DFT results

Crystal  Space group  System  Functional  Remark  Result  experimental value
TiHf2SiO8  Pm  -  r2SCAN meta-GGA  -  a-axis lattice constant 4.576 angstrom; b-axis length 3.046 angstrom; lattice constant c 9.252 angstrom; crystal density 7.224 g/cm³; average nearest-neighbor distance 1.919 angstrom; conventional unit cell angle β 91.04 °  -
YGa5N6  P2/m  -  DFT (PBEsol)  -  atomic volume 10.3 Å³ per atom  -
Fe  Fm-3m  -  DFT-LDA  -  density of states within about 0.2 eV of the Fermi energy 1.656 states/eV per atom; Fermi velocity averaged over the Fermi surface 3.712 10⁵ m/s  -
BaAl4Si3  P4/mmm  -  DFT (PBE)  -  atomic volume 21.6 Å³ per atom  -
L12 Ni3Fe  -  -  EAM (force field)  -  B0 159 GPa  -
TiMoN2  Pmm2  -  PET-MAD-S 1.6 (machine-learned potential)  without LO-TO splitting  highest-frequency Γ mode without LO–TO splitting 585 cm-1  -
ordered Mo0.5W0.5S2  P-6m2  +0.8% (0001) biaxial strain  GLLB-SC  -  average electron effective mass 0.66 m₀  -
In2GaAlN4  P3m1  +0.5% (0001) biaxial strain  DFT (PBE)  -  average electron effective mass 0.10 m₀  -
MoSeTe  P63mc  -  r2SCAN meta-GGA  -  mh* (harmonic average over directions) 1.016 m₀  -
cubic BaSnO3  Pm-3m  +2% biaxial strain in the (111) plane  DFT (PBEsol)  -  E_strained − E_unstrained 10.29 meV atom⁻¹; mean in-plane stress (negative in compression) 5.870 GPa  -
In2GeSiO7  Cm  biaxially strained by +1.5% in the (100) plane, cell otherwise fixed  r2SCAN meta-GGA  -  E_strained − E_unstrained 5.743 meV atom⁻¹; mean in-plane stress (negative in compression) 4.800 GPa  -
BaFe2TiO6  R3  uniaxial strain ∥ [0001]: +2%, transverse dimensions constant  r2SCAN meta-GGA  -  mh* (harmonic average over directions) 1.710 m₀; largest atomic spin magnetic moment 3.957 Bohr magnetons; E_strained − E_unstrained 3.057 meV atom⁻¹; uniaxial stress σ (positive in tension) 4.487 GPa  -
Mo2CoS4  C2/m  -  DFT (PBEsol)  -  atomic volume 14.6 Å³ per atom  volume 15.82 Å³/atom (diffraction)
Se  P3121  -  DFT-LDA  -  polycrystalline shear modulus in the Voigt-Reuss-Hill approximation 28.16 GPa; aggregate Young's modulus Y (VRH) 70.12 GPa; elastic stiffness c11 65.48 GPa; elastic stiffness c12 18.33 GPa; elastic stiffness c13 41.77 GPa; elastic stiffness c33 113.4 GPa  shear modulus 6.46 GPa (gray), Young's modulus 23.4 GPa (hexagonal, isotropic average from single-crystal elastic constants, ultrasonics), C11 19.8 GPa (at room temperature, on a single crystal), C12 6.6 GPa (at room temperature, on a single crystal), C13 26.2 GPa (hexagonal, single crystal, 300 K), C33 74.1 GPa (hexagonal, single crystal, 300 K)
Pb5Hf4ZrO15  Cmm2  biaxially strained by +2% in the (001) plane, cell otherwise fixed  MACE-MPA-0 (machine-learned potential)  -  E_strained − E_unstrained 11.44 meV atom⁻¹; mean in-plane stress (negative in compression) 5.816 GPa  -
manganese selenide  R-3m  +1% (0001) biaxial strain  PBEsol+U  -  magnetic moment 0.00 Bohr magnetons per atom  -
AlBN2  Pmmn  -  r2SCAN meta-GGA  -  calculated electronic band gap 3.84 eV  -
NbSSe  -  sheet  DFT (PBE)  -  density of states within about 0.2 eV of the Fermi energy 0.924 states/eV per atom; average in-plane Young's modulus of the sheet 87.49 N/m  -
Ga3As2Sb  Imm2  +1.5% (001) biaxial strain  PET-OMat-S (machine-learned potential)  -  atomic volume 26.2 Å³ per atom  -
Fe3AlH  Pm-3m  -  LAK  doubtful  atomic volume 10.7 Å³ per atom  -
beryllium sulfate  F-43m  -  PBE+D3(BJ)  -  calculated electronic band gap 6.12 eV  -
LiBe2SiGe  P4/nmm  -1.5% biaxial strain in the (001) plane, other dimensions held  DFT-LDA  doubtful  density of states within about 0.2 eV of the Fermi energy 0.189 states/eV per atom  -
Nb2MoGeSi5  Cm  -  DFT (PBEsol)  -  mean distance between the niobium site and the 10 closest atoms 2.684 angstrom  -
wurtzite copper(I) iodide  -  +3% [0001] uniaxial strain  DFT (PBE)  doubtful  ε∞ (isotropic average) 6.190; direction-averaged n(0) 2.488  unstrained CuI (F-43m): refractive index 2.346 (at 589 nm, 298 K); unstrained CuI (zincblende, F-43m): electronic permittivity 5.5
ZrTaSi2  Cmmm  -  DFT (PBEsol)  doubtful: it includes the strain energy of another functional's geometry  formation energy from the elements -0.45 eV per atom  -
SnSeTe  P63mc  same cell size and shape as MoSeTe  r2SCAN meta-GGA  -  calculated electronic band gap 0.00 eV  -
ScAlGa2O6  Cm  -  DFT (PBEsol)  doubtful  mh* (harmonic average over directions) 2.265 m₀  -
W3MoSe4Te4  P3m1  -2% (0001) biaxial strain  SCAN  -  calculated direct band gap 0.826 eV  -
In2AlGaSSe3  P3m1  +1.6% uniaxial strain along [1-100]  PBEsol+D3(BJ)  -  calculated electronic band gap 0.45 eV  -
ZnPb  Pmma  -  r2SCAN meta-GGA  -  density of states within about 0.2 eV of the Fermi energy 0.414 states/eV per atom; Fermi velocity averaged over the Fermi surface 10.87 10⁵ m/s  -
B2 ZnTi  Pm-3m  -  r2SCAN meta-GGA  -  atomic volume 15.2 Å³ per atom  -
aluminum telluride  P-3m1  -  DFT-LDA  -  density of states within about 0.2 eV of the Fermi energy 0.327 states/eV per atom  -